{"formula": "MgO", "sg": "Fm-3m", "case": "+1% biaxial strain in the (110) plane", "xc": "DFT (PBEsol)", "volume [Å³ per atom]": 9, "experiment": "unstrained MgO (Fm-3m): volume = 9.31 Å³/atom (296 K, diffraction)"}
{"formula": "NbTiC", "sg": "P3m1", "xc": "DFT (PBEsol)", "heat of formation [eV/atom]": -0.6}
{"formula": "Ga3NP2", "sg": "P3m1", "xc": "DFT (PBEsol)", "heat of formation [eV/atom]": -0.3}
{"formula": "MoVCSi", "sg": "P3m1", "xc": "DFT (PBE)", "calculated electronic band gap [eV]": 0.0}
{"formula": "rock salt ScN", "case": "at 1.5 GPa", "xc": "DFT (PBEsol)", "volume [Å³ per atom]": 11, "experiment": "ScN (Fm-3m) at ambient pressure: volume = 11.46 Å³/atom (diffraction)"}
{"formula": "ZnCdSSe", "sg": "R3m", "xc": "MS2", "CBM effective mass [m₀]": 0.13}
{"formula": "zinc blende BN", "case": "-2% biaxial strain in the (111) plane", "xc": "HSE06@PBE", "calculated direct gap Eg,dir [eV]": 10.19, "experiment": "BN (hexagonal layered, P63/mmc): smallest direct gap = 6.36 eV (film, 300 K, photocurrent excitation spectroscopy)"}
{"formula": "Na3OCl", "sg": "Pm-3m", "case": "+1.5% biaxial strain in the (001) plane", "xc": "r2SCAN meta-GGA", "density ρ [g/cm³]": 2.202, "mean distance to the closest neighbouring atom [Å]": 2.426, "shortest Na–neighbor distance in the first coordination shell [Å]": 2.218, "distance from sodium to the furthest atom in its first coordination sphere [Å]": 2.262, "lattice strain perpendicular to the (001) planes [%]": -0.486}
{"formula": "TiHf2CN2", "sg": "P-3m1", "xc": "PET-OMat-S (machine-learned potential)", "heat of formation [eV/atom]": -1.5}
{"formula": "antifluorite Na2S", "case": "-3% biaxial strain in the (110) plane", "xc": "MACE-MPA-0 (machine-learned potential)", "E_strain [meV/atom]": 9.434, "half-trace of the in-plane stress tensor (compression negative) [GPa]": -2.201}
{"formula": "CaC2", "sg": "I4/mmm", "case": "at 15 GPa", "xc": "DFT (PBEsol)", "remark": "without LO-TO splitting", "highest Γ-point phonon frequency [cm^-1]": 1895, "experiment": "CaC2 (I4/mmm) at ambient pressure: highest zone-centre phonon = 1864 cm⁻¹ (powder, Raman at room temperature)"}
{"formula": "TiSiC2", "sg": "P-4m2", "xc": "PBEsol on HSE06 bands + SOC", "remark": "doubtful", "directionally averaged electron mobility at room temperature [cm² V⁻¹ s⁻¹]": 738.6, "electron mobility perpendicular to the c axis at room temperature [cm² V⁻¹ s⁻¹]": 456.9, "one-third of the trace of the hole mobility tensor at room temperature [cm² V⁻¹ s⁻¹]": 177.0, "mobility of holes in the c direction at room temperature [cm² V⁻¹ s⁻¹]": 314.1}